double perovskite AgKCs2F6 was studied in MACE-MPA-0 (machine-learned potential), where its volume equals 21.2 Å³ per atom. In experiments on it, the volume is 19.31 Å³/atom (diffraction).

In2GaTe3 (space group P-3m1) was studied in vdW-DF2, where its E_f equals -0.29 eV/atom.

Within r2SCAN+D3(BJ), CSe (space group Pnma, orthorhombic) (pressurized to 1.5 GPa) is found to have a cell parameter a of 7.629 Å, a unit-cell parameter b of 6.155 Å, a calculated density of 3.332 g cm⁻³, an average nearest-neighbor distance ⟨d_NN⟩ of 1.668 Å, a shortest C nearest-neighbour distance of 1.668 Å and a maximum distance from C to its first-shell neighbors of 1.668 Å.

Hf2TiCoV4Ge4 (space group Amm2) was studied in PBEsol, where its density of states N(E) averaged over approximately E_F ± 0.4 eV equals 0.743 states/eV per atom.

Within PBEsol, ZrLi2Na2O4 (space group C2/m, monoclinic) is found to have a Debye temperature derived from elastic moduli of 526.8 K.

cuprite (Cu2O) (+1.5% uniaxial strain parallel to [110]) was studied in r2SCAN, where its total energy per atom referenced to zero strain equals 0.185 meV per atom and its uniaxial stress (+ tensile, − compressive) equals 0.317 GPa.

Within r2SCAN, Ga4Pb3CaO10 (space group P1, triclinic) is found to have a calculated E_gap of 2.02 eV.

Al3Ru2 (space group P-3m1, trigonal) was studied in HSE06 (remark: without LO-TO splitting), where its maximum zone-center phonon frequency (no LO-TO splitting) equals 368 1/cm.

V2HfO (space group Cmmm, orthorhombic) was studied in LAK, where its volume equals 13.7 Å³ per atom.

Within WC, Ba2ScBiO6 (space group Fm-3m) is found to have a hole eff. mass (directional harmonic avg.) of 1.096 m₀.

Within r2SCAN+rVV10, tungstenite (WS2) (space group P6_3/mmc, hexagonal) (remark: doubtful: two programs disagree under rVV10) is found to have a c-axis κ_lat at 300 K of 3.007 W m⁻¹ K⁻¹. Experiment gives it a thermal conductivity of 1.7 W/(m K) (along c, 295 K).

ZnFeMn2 (space group F-43m, cubic) was studied in r2SCAN, where its volume equals 13.8 Å³ per atom.

Within PBEsol, Ga2CdO4 (space group Fd-3m, cubic) (in the unit cell of CdIn2O4) (remark: without LO-TO splitting) is found to have a maximum zone-center phonon frequency (no LO-TO splitting) of 532 1/cm.

Within WC, NiMg2Si (space group P6_3/mmc, hexagonal) is found to have a density of states N(E) averaged over approximately E_F ± 0.2 eV of 0.346 states/eV per atom.

Cu4PtRuMg2 (space group I4/mmm, tetragonal) was studied in LDA (remark: doubtful: it includes the strain energy of another functional's geometry), where its E_f equals -0.08 eV/atom.

In3Mg (space group I4/mmm, tetragonal) was studied in AM05, where its density of states N(E) averaged over approximately E_F ± 0.2 eV equals 0.399 states/eV per atom and its ⟨v_F⟩ equals 12.30 10⁵ m/s.

ordered Rb0.5K0.5CaAs (space group P4mm, tetragonal) was studied in PBEsol, where its ε(0) equals 14.0.

CdNaPS4 (space group I-4, tetragonal) was studied in DSH, where its calculated E_gap equals 4.99 eV.

Within HSE12s, SrIrGe2 (space group R-3m) (+2.25% biaxial strain in the (0001) plane) is found to have a volume of 21.5 Å³ per atom.

Cs5F4Cl (space group C2/m, monoclinic) was studied in r2SCAN (remark: without LO-TO splitting), where its maximum zone-center phonon frequency (no LO-TO splitting) equals 200 1/cm.

BiYK2S4 (space group P2/m, monoclinic) was studied in HSE06, where its shortest Y nearest-neighbour distance equals 2.766 Å and its maximum distance from Y to its first-shell neighbors equals 2.773 Å.

HfSn3O8 (space group P-4m2) (-1.5% uniaxial strain along [001]) was studied in r2SCAN, where its frequency of the lowest Γ-point optical mode (negative values denote imaginary frequencies) equals 45.24 1/cm, its average high-frequency dielectric constant equals 3.778, its mean long-wavelength refractive index equals 1.944 and its n_e − n_o equals 0.021.

ScLu3B8 (space group P6/mmm, hexagonal) ((11-20) in-plane biaxial strain of +1%) was studied in PBEsol, where its calculated E_gap equals 0.00 eV.

Within PBEsol, In5CoLa (space group P4/mmm, tetragonal) is found to have an E_f of -0.32 eV/atom.

BeInAlS4 (space group I-4) was studied in r2SCAN, where its E_f equals -1.09 eV/atom.

Within r2SCAN, Cd4S3O (space group Cm, monoclinic) is found to have a calculated E_gap of 0.70 eV.

Within r2SCAN, Tl6WO12 (space group R-3) (on the lattice of La6WO12) is found to have a calculated E_gap of 0.29 eV.

CaZnGa (space group P63/mmc) was studied in PBEsol (remark: without LO-TO splitting), where its maximum zone-center phonon frequency (no LO-TO splitting) equals 206 1/cm.

Within SCAN, GaCu2Sc (space group P4/mmm, tetragonal) is found to have a density of states N(E) averaged over approximately E_F ± 0.2 eV of 0.394 states/eV per atom and a ⟨v_F⟩ of 5.838 10⁵ m/s.

Pb2O3 (space group P21/c) (at 4 GPa) was studied in r2SCAN50, where its calculated E_gap equals 4.47 eV.

CuLiTe (space group F-43m, cubic) was studied in PBEsol (remark: doubtful), where its average high-frequency dielectric constant equals 9.613 and its mean long-wavelength refractive index equals 3.100.

TaLaCa2O6 (space group C2/m, monoclinic) was studied in HSE06, where its calculated density equals 5.773 g cm⁻³, its average nearest-neighbor distance ⟨d_NN⟩ equals 2.099 Å, its cell parameter a equals 9.956 Å, its unit-cell parameter b equals 5.907 Å, its lattice constant c equals 5.784 Å and its conventional unit-cell parameter β equals 123.0 deg.